Al2LuLaO6 (I-42m), under biaxial strain of +2% in the (001) plane / DFT (PBEsol) / electron effective mass 0.76 m_e
MoTiN2 (P-6m2) / DFT-LDA (remark: doubtful: it includes the strain energy of another functional's geometry) / E_f -1.37 eV per atom
ordered Ba0.5Sr0.5Zr0.5Ti0.5O3 (Pmmm), at p = 6 GPa / rigid-ion Morse (force field) / average volume per atom 13.1 A^3/atom
TiAl2SrO6 (I-42m) / rigid-ion Morse (force field) (remark: doubtful: it relaxed to a cell whose proportions differ from the given one's by over 8%) / average volume per atom 10.5 A^3/atom
HgCdAsI (R3m) / DFT (PBEsol) (remark: doubtful: it includes the strain energy of another functional's geometry) / E_f -0.21 eV per atom
HfSnS4 (Imma), -0.75% biaxial strain in the (010) plane / DFT (PBE) / calculated band gap 0.25 eV
zincblende magnesium sulfide / DFT (PBE) / bulk elastic modulus 56 GPa [observed: MgS (Fm-3m): bulk modulus = 78.9 GPa (powder, high-pressure equation of state)]
SnSe2O6 (Pa-3), uniaxial strain ∥ [001]: +0.75% / PET-MAD-S 1.6 (machine-learned potential) / strain energy 0.091 meV/atom / uniaxial stress (+ tensile, − compressive) 0.237 GPa